First-principles data

formula  space group  case  expt.  theory  remark  result
WPd5Pt3  Imm2, orthorhombic  -  -  r2SCAN  -  density 15.94 g cm⁻³; average distance from each atom to its closest neighbor 2.708 Å; lattice parameter a 3.923 Å; lattice constant b 8.297 Å; lattice parameter c 8.331 Å; average distance between Pt and its 12 nearest neighbours 2.774 Å
(100) AlB2PAs2 surface  Imm2, orthorhombic  film 8.8 angstroms in thickness  -  SCAN  -  VBM depth below vacuum 5.61 eV
ZrRu6P4  P-6m2, hexagonal  neutral vacancy on the Ru sublattice (V_Ru) (11-fold site), 33-site supercell  -  r2SCAN  -  density of states within about 0.4 eV of the Fermi energy 0.403 states/eV per atom
Co6Mg3Al2Si  Immm  -  -  PBEsol  -  bulk elastic modulus 158 GPa
stishovite (SiO2)  P42/mnm  -  optical gap = 8.75 eV (single crystal, 290 K, optical absorption threshold)  HSE06  -  theoretical largest gap near EF 7.674 eV; theoretical E_gap (HOMO-LUMO) 7.674 eV
double perovskite La2CoMnO6  P21/c, monoclinic  -  -  r2SCAN  -  highest spin magnetic moment among all atomic sites 2.793 μB
Cd2SnO4  Pbam, orthorhombic  Ge on the Cd site (Ge_Cd), 1 in every 8 substituted  -  HSE06  -  theoretical largest gap near EF 1.348 eV; theoretical E_gap (HOMO-LUMO) 1.348 eV
(11-20) V4ZnC2S surface  P-6m2, hexagonal  film 6.0 angstroms in thickness  -  LDA  -  WF 4.37 eV
Sr2RuRhSi2  P-4m2, tetragonal  neutral vacancy on the Si sublattice (V_Si), supercell size: 24 atoms, reference: pure elements  -  r2SCAN  doubtful: it includes the strain energy of another functional's geometry  E_form 3.51 eV
ordered Zr0.5Ti0.5SSe  P2/m, monoclinic  -  -  mBEEF  doubtful: it includes the strain energy of another functional's geometry  formation energy per atom -1.39 eV/atom
(101) ordered Hf2Sn0.5Ge0.5 surface  P4/mcc, tetragonal  film 4.2 angstroms in thickness  -  PBEsol  -  surface energy 1.85 J/m2
(001) ordered Ga0.5Al0.5P surface  P2/m, monoclinic  film 19.4 angstroms in thickness  -  HSE06  -  VBM depth below vacuum 5.12 eV
MgZr  -  film, in (001) orientation,, approximately 10 Å thick, {100} in cubic notation  -  EV93  -  density of states within about 0.2 eV of the Fermi energy 1.256 states/eV per atom
(001) MnCo2 surface  Cmcm, orthorhombic  film 5.8 angstroms in thickness  -  PBEsol  doubtful  density of states within about 0.2 eV of the Fermi energy 1.494 states/eV per atom; near-EF spin polarization -14.71 %; highest spin magnetic moment among all atomic sites 2.106 μB
(10-10) BaAu2Sn surface  R-3m, rhombohedral  film 8.2 angstroms in thickness  -  HSE06  doubtful  WF 3.31 eV
YZnIn6  P4/mmm  Al substituting for In (site 1 of 2), 1 in 24  -  PBEsol  -  density of states within about 0.4 eV of the Fermi energy 0.480 states/eV per atom
NiAgF2  R-3m  (11-20) surface, 8.7 Å film  -  r2SCAN  -  magnetization M 0.47 μB per atom
La5As4Bi  R-3m  -  -  PBEsol  -  density of states within about 0.2 eV of the Fermi energy 0.215 states/eV per atom; Hill-averaged shear modulus GH 36.84 GPa; Young's modulus (Voigt–Reuss–Hill average) 93.47 GPa; C11 112.0 GPa; C12 36.79 GPa; C13 51.68 GPa
Ca2ZrPd9  P4/mmm  neutral Zr interstitial, 24-atom cell  -  optB88-vdW  doubtful: the cell, or its vacuum, may be too small for this result  density of states within about 0.4 eV of the Fermi energy 0.432 states/eV per atom
MgLi2SiSe4  I-42m, tetragonal  -  -  HSE06  -  formation energy per atom -1.10 eV/atom
HfTiSb  P4/nmm, tetragonal  neutral vacancy on the Hf sublattice (V_Hf), supercell size: 24 atoms, reference: pure elements  -  LDA  doubtful: it includes the strain energy of another functional's geometry  E_form 2.06 eV
Sr4MnRe3Si4  I-42m, tetragonal  -  -  HSE06  not the ground state  magnetization M 0.46 μB per atom
(001) RbBS3 surface  P21/c, monoclinic  film 5.6 angstroms in thickness  -  WC  -  VBM depth below vacuum 4.45 eV
Ta3S2  I4/mmm, tetragonal  W on the Ta site (W_Ta) (10-fold site), 1 in every 15 substituted  -  HSE12s  -  density of states within about 0.4 eV of the Fermi energy 0.388 states/eV per atom